Sr2MgMoO6 (P-1): calculated and measured properties

Band gap
- calculated, WC: 2.19 eV
- calculated, r2SCAN: 2.57 eV
- calculated, PBE0-1/3: 5.05 eV
- calculated, HSE06: 3.60 eV
- calculated, TASK: 2.93 eV
- calculated, PBE0: 4.33 eV
- calculated, PBEsol: 2.22 eV
- calculated, AM05: 2.25 eV
- calculated, MS-PBEl: 2.51 eV
- experiment: 2.7 eV (optical gap, at room temperature, from the onset of optical absorption)

Volume
- calculated, HSE06: 12.27 Å³/atom
- calculated, PBEsol: 12.16 Å³/atom
- calculated, PET-OMat-S (machine-learned potential): 12.68 Å³/atom
- calculated, PET-OMAD-S (machine-learned potential): 12.19 Å³/atom
- calculated, AM05: 12.27 Å³/atom
- calculated, r2SCAN: 12.3 Å³/atom
- experiment: 12.29 Å³/atom (diffraction)